First-principles data

CaCdAsH (P6_3mc), +1.5% strain along [11-20], no Poisson relaxation by GAM → total energy per atom referenced to zero strain 0.979 meV/atom, uniaxial stress (+ tensile, − compressive) 1.083 GPa
LaCu4Pd (F-43m), lattice parameters set to LaPt4Pd values by r2SCAN meta-GGA → DOS within ~0.2 eV of E_F 0.727 states/eV per atom, directionally averaged bare plasma frequency 3.881 eV, ρ_0λ averaged over transport directions 13.68 10⁻¹⁶ Ω m²
BeZnSn2P2As2 (P1) by r2SCAN meta-GGA (remark: doubtful) → electron effective mass m* 0.24 m0
Sc3Hf2AlRh6 (Immm), (010) in-plane biaxial strain of -2.4% by r2SCAN meta-GGA → lowest zone-center optical phonon frequency (negative if imaginary) 93.79 1/cm
Ti2Ru3P2 (R3m) by DFT (PBEsol) → formation energy per atom -0.76 eV/atom
Tl2HgSiSe4 (I-42m), external pressure of 1 GPa by r2SCAN+rVV10 → calculated E_g^dir 1.145 eV
Sr3PbS4 (Pm-3m) by DFT (PBEsol) → hole conductivity effective mass (directional harmonic mean) 0.146 m0, Voigt–Reuss–Hill shear modulus 32.53 GPa, VRH Young's modulus 81.60 GPa, maximum zone-centre vibrational frequency of the computational cell 216.3 1/cm, ΔE_mix vs. Fm-3m PbS and Fm-3m SrS -11.06 meV/atom, Poisson's ratio (Voigt–Reuss–Hill average) 0.254
Ta3IrNi2 (P4/mmm) by HSE06 hybrid DFT → calculated band gap 0.00 eV
tetradymite-type Sb2SeTe2, applied [1-100]–[0001] shear of +6.75% by PET-OMAD-S+D3(BJ) (machine-learned potential) → total energy per atom referenced to zero strain 11.79 meV/atom, shear stress σ_s 1.764 GPa
tetragonal rutile SnO2, (110) in-plane biaxial strain of +3.6% by PET-OMat-S (machine-learned potential) → mean atomic volume 13.4 Å^3/atom [observed: unstrained SnO2 (P42/mnm): volume 11.92 Å³/atom (diffraction)]
hexagonal Mn3Ge, uniaxially strained by -2.25% along [0001] by PBEsol+SOC → DOS within ~0.2 eV of E_F 1.173 states/eV per atom, largest atomic spin magnetic moment 2.869 μB, largest magnitude of the atomic orbital moment μ_L 0.007 μB [observed: unstrained Mn3Ge (hexagonal, breathing kagome, P63/mmc): ordered moment 2.2 μB (for Mn, 10 K, polarized neutron diffraction)]
Rb2N3I (P4/mbm) by DFT (PBEsol) → mean electronic dielectric constant ε_∞ 2.962, zero-frequency electronic refractive index (directional average) 1.721, birefringence Δn (n_e − n_o) -0.136
ZrWS4 (P-6m2) by r2SCAN+D3(BJ) → mean atomic volume 19.8 Å^3/atom
PdPt2Bi2 (R-3m), (0001) in-plane biaxial strain of +2% by r2SCAN meta-GGA → calculated band gap 0.00 eV
Mn6Zn2CN (Fm-3m) by vdW-DF-C09 → net spin moment 1.53 Bohr magnetons per atom
CsK4CuO2Se (P4/mmm), +0.75% uniaxial strain along [001] by r2SCAN meta-GGA (remark: without LO-TO splitting) → top zone-centre optical mode 630 1/cm